{"compound": "cubic SrF2", "space_group": "Fm-3m", "method": "revPBE", "E_form [eV/atom]": -3.81, "measured": "formation enthalpy = -289 kcal/mol (298 K)"}
{"compound": "AsISe", "space_group": "No. 14", "method": "HSE06+D3", "E_form [eV/atom]": -0.17}
{"compound": "Heusler Co2FeGe", "space_group": "Fm-3m", "system": "on the r2SCAN structure", "method": "RPA", "remark": "from ferromagnetic hcp Co", "E_form [eV/atom]": -0.15, "measured": "formation enthalpy = -46 kJ/mol (give or take 0.022, at 298 K, by direct synthesis calorimetry)"}
{"compound": "CaSnO3", "space_group": "Pnma", "method": "r²SCAN+D3", "E_form [eV/atom]": -2.57}
{"compound": "CsCl-type AuCs", "space_group": "No. 221", "method": "RPBE", "E_form [eV/atom]": -0.41}
{"compound": "BaSn2S5", "space_group": "Pccn", "method": "PBE+D3", "E_form [eV/atom]": -0.93}
{"compound": "PtS", "space_group": "P42/mmc", "method": "vdW-DF2", "E_form [eV/atom]": -0.48, "measured": "formation enthalpy = -81.6 kJ/mol (cooperite)"}
{"compound": "Na2O2", "space_group": "No. 189", "method": "vdW-DF2", "E_form [eV/atom]": -1.38, "measured": "formation enthalpy = -504.6 kJ/mol (298 K)"}